- C$_{2}$F$_{4}$Lu$_{3}$Sc [#8]: HSE06 theoretical smallest direct gap 1.908 eV
- molybdenum tin oxide (MoSnO$_{4}$) [#198], -1.5% biaxial strain in the (001) plane: HSE06 theoretical smallest direct gap 3.867 eV
- ordered Ga$_{0.5}$Al$_{0.5}$N [#166], +2.25% uniaxial strain along [0001], other dimensions held: PBEsol theoretical smallest direct gap 2.216 eV
- rock salt OSr [#225]: HISS+SOC theoretical smallest direct gap 5.587 eV [experiment: smallest direct gap = 5.79 eV (at X, at an unstated temperature, by optical measurements, on a single crystal)]
- MgAu2F8 [C2/m], -1.5% biaxial strain in the (001) plane: HSE06+D3(BJ) theoretical smallest direct gap 4.042 eV, E(ε) − E(0) 2.774 meV per atom, average in-plane stress (σ$_{xx}$ + σ$_{yy}$)/2 (tensile > 0) -2.189 GPa
- AlAsInP [#160], +1% biaxial strain in the (0001) plane: DSH theoretical smallest direct gap 2.013 eV
- lutetium tantalum oxide (Lu$_{3}$TaO$_{7}$) [#20]: DD-PBE0 theoretical smallest direct gap 5.747 eV
- GeLu$_{2}$MgO$_{6}$ [#146], -1.2% biaxial strain in the (0001) plane: r2SCAN theoretical smallest direct gap 5.201 eV
- zinc molybdenum oxide (Zn$_{3}$MoO$_{6}$) [#146]: r2SCAN theoretical smallest direct gap 2.102 eV
- gallium vanadium oxide (GaVO$_{4}$) [#63]: DD-PBE0 theoretical smallest direct gap 5.513 eV
- ordered Mg$_{0.25}$Cd$_{0.75}$O [#215]: HSE06 theoretical smallest direct gap 1.854 eV
- BeCN$_{2}$ [#119], +1% uniaxial strain along [001]: LDA theoretical smallest direct gap 3.735 eV
- HgGa2S2Se2 [C2]: evGW0@r²SCAN theoretical smallest direct gap 2.454 eV
- ordered Mg$_{0.75}$Zn$_{0.25}$O [#12], at 4.5 GPa: HSEsol theoretical smallest direct gap 5.757 eV
- CsCaLaBr6 [P312]: r²SCAN+SOC theoretical smallest direct gap 4.440 eV
- B$_{3}$InN$_{4}$ [#8], -0.5% biaxial strain in the (001) plane: HSE06 theoretical smallest direct gap 1.798 eV